## vanadium cobalt boride VCo2B4 [Immm, no. 71]
r2SCAN+rVV10 results
net magnetic moment μ: 0.0 Bohr magnetons per atom

## MgBeTe2 [I-42d]
r2SCAN results
net magnetic moment μ: 0.0 Bohr magnetons per atom

## ThIrBi [F-43m]
r2SCAN results
net magnetic moment μ: 0.0 Bohr magnetons per atom

## Zr4Ir [I4/m]
BEEF-vdW results
net magnetic moment μ: 0.0 Bohr magnetons per atom

## Ti2Re intermetallic [I4/mmm, no. 139]
PBEsol results
net magnetic moment μ: 0.0 Bohr magnetons per atom

## Sr2Ga3 intermetallic [Immm, no. 71]
r2SCAN results
net magnetic moment μ: 0.0 Bohr magnetons per atom

## Sr2FeAlO6 [P4/mmm]
r2SCANh results
remark: the magnetic order is undecided
net magnetic moment μ: 0.4 Bohr magnetons per atom

## Ti2Cu2Be15 intermetallic [R-3m, no. 166]
r2SCAN results
net magnetic moment μ: 0.0 Bohr magnetons per atom

## ScFe6Ga6 intermetallic [Immm, no. 71]
r2SCAN results
net magnetic moment μ: 1.0 Bohr magnetons per atom

## HfTi2Sb [P42/mmc]
PBEsol results
net magnetic moment μ: 0.0 Bohr magnetons per atom

## Cs3Bi intermetallic [Fm-3m, no. 225]
r2SCAN results
net magnetic moment μ: 0.0 Bohr magnetons per atom

## o-LiMnO2
PBE0 results
net magnetic moment μ: 0.0 Bohr magnetons per atom

## AgGa2AsSe2 [I-4m2, no. 119]
r2SCAN+rVV10 results
net magnetic moment μ: 0.0 Bohr magnetons per atom

## double perovskite Ba2MgMoO6
r2SCAN results
net magnetic moment μ: 0.0 Bohr magnetons per atom

## Heusler Ni2MnSn [Fm-3m, no. 225]
r2SCAN results
net magnetic moment μ: 1.1 Bohr magnetons per atom
observed: saturation moment per atom = 1.002 μB (low-temperature magnetization)

## α-GeTe [R3m]
r2SCANh results
net magnetic moment μ: 0.0 Bohr magnetons per atom

## NbMn6Ge6 [P6/mmm]
r2SCAN results
remark: the magnetic order is undecided
net magnetic moment μ: 0.0 Bohr magnetons per atom

## zirconium tin silicide Zr5Sn3Si [P6_3/mcm, no. 193]
r2SCAN results
net magnetic moment μ: 0.0 Bohr magnetons per atom

## barium cerium manganese oxide Ba2CeMnO5 [Cmc2_1, no. 36]
r2SCAN+U results
net magnetic moment μ: 0.0 Bohr magnetons per atom

## Sr3Ir4Pb13 intermetallic [Pm-3n, no. 223]
r2SCAN results
net magnetic moment μ: 0.0 Bohr magnetons per atom

## Sm2Ru3Ge5 [Ibam]
r2SCAN+rVV10 results
remark: 4f moments left out
net magnetic moment μ: 0.0 Bohr magnetons per atom

## thorium ruthenium silicide ThRu2Si2 [I4/mmm, no. 139]
r2SCAN results
net magnetic moment μ: 0.0 Bohr magnetons per atom

## Ba8Bi4O17 [Cm]
r2SCAN+rVV10 results
net magnetic moment μ: 0.0 Bohr magnetons per atom

## CaBe2Ge2-type SrPd2Sb2
r2SCAN results
net magnetic moment μ: 0.0 Bohr magnetons per atom

## nchwaningite (Mn2SiO3(OH)2·H2O)
r2SCAN+U+rVV10 results
net magnetic moment μ: 0.0 Bohr magnetons per atom

## bismuth tin telluride Bi4SnTe7 [P-3m1, no. 164]
r2SCAN+rVV10 results
net magnetic moment μ: 0.0 Bohr magnetons per atom

## PbSiF6 [R-3m]
r2SCAN results
net magnetic moment μ: 0.0 Bohr magnetons per atom

## ordered ZnSe0.8S0.2 [R3m, no. 160]
r2SCAN+rVV10 results
net magnetic moment μ: 0.0 Bohr magnetons per atom

## hafnium tantalum selenide HfTaSe4 [C2/m, no. 12]
vdW-DF3-opt2 results
net magnetic moment μ: 0.0 Bohr magnetons per atom

## SrPd3Zn2 intermetallic [P6/mmm, no. 191]
r2SCAN results
net magnetic moment μ: 0.0 Bohr magnetons per atom

## Zr3TiFe8 [R3m]
r2SCAN results
net magnetic moment μ: 1.2 Bohr magnetons per atom

## HfZr2 intermetallic [P6/mmm, no. 191]
r2SCAN results
net magnetic moment μ: 0.0 Bohr magnetons per atom